Calculated properties

According to r²SCAN, In5 Pt1 Y3 (P-62m) (spin-unpolarized) has a ΔH_f of -0.8 eV per atom.
According to r²SCAN, Be1 F6 Na1 Y1 (P21/m) has a volume of 12 Å3/atom.
According to HSEsol, Ag1 Br3 Rb1 (I4/mmm) (spin-unpolarized) has a computed bandgap energy of 0.0 eV.
As measured, CsCdCl3 (P63/mmc) has an optical gap of 4.75 eV (optical absorption). At the DD-r²SCANH with spin-orbit coupling level, CsCdCl3 (cesium cadmium trichloride) (P4/mmm) shows a computed bandgap energy of 5.9 eV.
At the r²SCAN level, F6 Li4 Zn1 (R3) shows a volume of 9 Å3/atom.
According to r²SCAN, Lu1 N2 Ta1 (R3m) has a ΔH_f of -1.6 eV per atom.
At the GGA-PBEsol level, Al1 Be4 Cr1 (P3m1) shows a ΔH_f of -0.1 eV per atom.
According to r²SCAN, Ba1 O6 Ru2 (P63/mmc) has a volume of 14 Å3/atom.